First-principles data

DFT (r2SCAN) predicts that InGa₆N₇ (space group R3m, rhombohedral) (-0.5% axial strain in the [1-100] direction) has an effective mass of electrons of 0.15 m0.
DFT (r2SCAN) predicts that Ag₃Zn₂F₇ (space group I4/mmm, tetragonal) (under 4 GPa) has a hole effective mass (harmonic mean over directions) of 3.786 m0.
MEAM (force field) gives Nb₈Fe (space group Fmmm, orthorhombic) (remark: without LO-TO splitting) an ω_max(Γ) of 184 cm⁻¹.
vdW-DF2 predicts that Zn₆NPBi₂ (space group Fm-3m, cubic) (remark: doubtful) has a density of states within about 0.2 eV of the Fermi energy of 0.688 states/eV per atom.
DFT (r2SCAN) predicts that ZrGaAl₂ (space group P4/mmm, tetragonal) has a V/N of 17 Å³ per atom.
N12 predicts that MnMoAs2 (space group Pmn21) (spins parallel) has a magnetic moment of 0.7 μ_B/atom.
hybrid DFT (HSE06) predicts that MgCdSc₃Ag (space group I4/mmm, tetragonal) ((110)-plane biaxial strain: -1%) has a V/N of 21 Å³ per atom.
PET-OMat-S (machine-learned potential) predicts that Fe2WCSn (space group P4/mmm) has a V/N of 13 Å³ per atom.
DFT (r2SCAN) predicts that Ba2Ca2Zn2AsPBi2 (space group Cm) (at 4.5 GPa) has a theoretical direct band gap of 0.568 eV.
PET-OMat-S (machine-learned potential) predicts that Zr₂CrMnFe₂ (space group Cmcm, orthorhombic) has an arithmetic mean of the Voigt and Reuss shear moduli of 46.01 GPa, an E_VRH of 121.0 GPa, a Poisson's ratio from the Hill-averaged bulk and shear moduli of 0.315, a longitudinal wave speed cL in a polycrystal of 4.718 km s⁻¹, a S-wave velocity of the polycrystalline material of 2.454 km s⁻¹ and a Debye temperature derived from elastic moduli of 335.1 K.
BLYP gives Zr4Ta4SiGe3 (space group Pm) (remark: doubtful: it includes the strain energy of another functional's geometry) a formation energy from the elements of -0.5 eV/atom.
r2SCAN+rVV10 gives GeC (space group Imm2) (on the lattice of SiC) a density of states within about 0.2 eV of the Fermi energy of 0.159 states/eV per atom.
DFT (r2SCAN) gives ZrCo6Ge4Si2 (space group P-6m2) a V/N of 13 Å³ per atom.
PBEsol+DMFT gives Y₇Ni₂TeSe (space group Imm2, orthorhombic) (-1% axial strain in the [001] direction) a maximum PM-phase persistent d-shell moment of 0.032 μB, a largest instantaneous d-electron local moment of 1.035 μB and a QP mass enhancement of 1.032.
PET-OMat-S (machine-learned potential) gives La₃RuSn (space group Pm-3m, cubic) (under 1 GPa) a V/N of 32 Å³ per atom.
HSE12s predicts that Ti2Co2SiGe (space group Pmc21) (Pmc21 order with 67% unlike pairs) (remark: doubtful: it includes the strain energy of another functional's geometry) has a ΔE relative to the Pmc21 ordered structure (25% unlike pairs) of -2.119 meV/atom.
SevenNet-l3i5 (machine-learned potential) gives TaTiCo₄Al₂ (space group P4/mmm, tetragonal) a V/N of 13 Å³ per atom.
MACE-MPA-0 (machine-learned potential) predicts that HfVNi4Si4 (space group Cmmm) has a formation energy from the elements of -0.6 eV/atom.
DFT (r2SCAN) predicts that MoNi₄Cu (space group I422, tetragonal) has a reflectivity at 589 nm of 58.97 %, an optical constant n at 589 nm of 4.400, a 589 nm extinction coefficient of 3.706, an optical constant n at 193 nm of 1.352 and a 193 nm extinction coefficient of 2.234.
DFT-LDA gives HfTa₄C₃N (space group Cm, monoclinic) (-0.5% axial strain in the [100] direction) a theoretical band gap of 0.0 eV.
TM predicts that Cs4Au2PSb (space group Amm2) has a hole effective mass (harmonic mean over directions) of 0.988 m0.
DFT (PBEsol) predicts that AgGaSe₂ (space group P4₂/m, tetragonal) (in the AgAlSe₂ lattice) has a c33 of 42.15 GPa, a c44 of 0.66 GPa and a Poisson's ratio from the Hill-averaged bulk and shear moduli of 0.367.
As measured, Ag (P63/mmc) has a volume of 18.04 Å³/atom (diffraction). DFT-LDA gives 4H-Ag a V/N of 16 Å³ per atom.
hybrid DFT (HSE06) gives K₂ZnCdAs₂ (space group P-4m2, tetragonal) a V/N of 26 Å³ per atom.